First-principles data

compound & symmetry & case & method & remark & result & experimental value \\
\hline
UV$_{2}$O$_{7}$(SeO$_{3}$) & P-1 & (10-1)-oriented surface & HSE06, as a correction to r2SCAN+rVV10 & - & ionisation potential at the HSE06 level 9.03 eV; E$_{vac}$ − E$_{C}$ (HSE06) 5.47 eV & - \\
yttrium bismuth oxide YBiO$_{4}$ & P42$_{1}$2 & (201)-oriented surface & HSE06, as a correction to r2SCAN+rVV10 & - & ionisation potential at the HSE06 level 8.20 eV; hybrid-functional (HSE06) electron affinity at the most stable facet 5.59 eV & - \\
(10-2)-oriented BaZn(PO$_{4}$)F surface & P2$_{1}$/c & - & HSE06, as a correction to r2SCAN & - & ionisation potential at the HSE06 level 7.65 eV; E$_{vac}$ − E$_{C}$ (HSE06) 1.51 eV & - \\
bismuth scandium oxide BiScO$_{4}$ & P2/c & (101)-oriented surface & HSE06, as a correction to r2SCAN+rVV10 & about 1.3 eV less on a face of like energy & ionisation potential at the HSE06 level 8.00 eV; E$_{vac}$ − E$_{C}$ (HSE06) 5.40 eV & - \\
(100)-oriented InGaO$_{2}$(OH)$_{2}$ surface & P2$_{1}$/m & - & HSE06, as a correction to r2SCAN+rVV10 & - & ionisation potential at the HSE06 level 8.43 eV; hybrid-functional (HSE06) electron affinity at the most stable facet 3.96 eV & - \\
TiO2 & Cmce & (001) surface & HSE06, as a correction to r2SCAN & - & ionisation potential at the HSE06 level 7.97 eV; E$_{vac}$ − E$_{C}$ (HSE06) 4.41 eV & TiO2 (P42/mnm): ionisation energy 7.57 eV (single crystal, (001) face, UPS work function plus XPS valence-band edge); TiO2 (phase not stated): electron affinity 4.1 eV (from conduction band minimum versus vacuum) \\
(100)-oriented cubic barium metastannate surface & - & against: water & HSE06, as a correction to r2SCAN+rVV10 & from the mean of two faces 2.0 eV apart & ionisation potential at the HSE06 level 5.68 eV; E$_{vac}$ − E$_{C}$ (HSE06) 3.03 eV & BaSnO3 (Pm-3m): ionisation energy 7.01 eV, electron affinity 3.91 eV \\
(010)-oriented wurtz-stannite Li$_{2}$CdGeS$_{4}$ surface & - & against: water & HSE06, as a correction to r2SCAN+rVV10 & - & ionisation potential at the HSE06 level 6.67 eV; E$_{vac}$ − E$_{C}$ (HSE06) 3.16 eV & - \\
(100)-oriented cristobalite-type boron arsenate surface & I-4 & - & HSE06, with the vacuum from r2SCAN+rVV10 & - & ionisation potential at the HSE06 level 11.30 eV; hybrid-functional (HSE06) electron affinity at the most stable facet 4.42 eV & - \\
(010)-oriented CsBeAl$_{2}$SbTe$_{3}$ surface & C222$_{1}$ & - & HSE06, as a correction to r2SCAN+rVV10 & - & ionisation potential at the HSE06 level 1.52 eV; hybrid-functional (HSE06) electron affinity at the most stable facet -0.39 eV & - \\
calcium tin fluoride CaSnF$_{6}$ & P4$_{2}$/m & (102)-oriented surface & HSE06, as a correction to r2SCAN+rVV10 & - & ionisation potential at the HSE06 level 11.47 eV; E$_{vac}$ − E$_{C}$ (HSE06) 4.24 eV & - \\
(001)-oriented BaCaCuGaO$_{3}$S surface & P4/nmm & - & HSE06, as a correction to r2SCAN+rVV10 & - & ionisation potential at the HSE06 level 2.21 eV; hybrid-functional (HSE06) electron affinity at the most stable facet -0.25 eV & - \\
(001)-oriented CuIn$_{2}$(AsF$_{6}$)F$_{8}$ surface & P-1 & - & HSE06, as a correction to r2SCAN+rVV10 & - & ionisation potential at the HSE06 level 12.29 eV; hybrid-functional (HSE06) electron affinity at the most stable facet 9.39 eV & - \\
calcium hafnium oxide Ca$_{2}$HfO$_{4}$ & Pbam & (111)-oriented surface & HSE06, as a correction to r2SCAN & - & ionisation potential at the HSE06 level 5.93 eV; E$_{vac}$ − E$_{C}$ (HSE06) 0.46 eV & - \\
neodymium yttrium tantalum oxide NdY$_{2}$Ta$_{3}$O$_{12}$ & C2/c & (010)-oriented surface, against: SiC & HSE06, as a correction to r2SCAN & 4f levels left out & ionisation potential at the HSE06 level 8.45 eV; E$_{vac}$ − E$_{C}$ (HSE06) 2.76 eV & - \\
MgCdGe2N4 & Pc & (010) surface, against: water & HSE06, as a correction to r2SCAN+rVV10 & - & ionisation potential at the HSE06 level 6.32 eV; E$_{vac}$ − E$_{C}$ (HSE06) 3.26 eV & - \\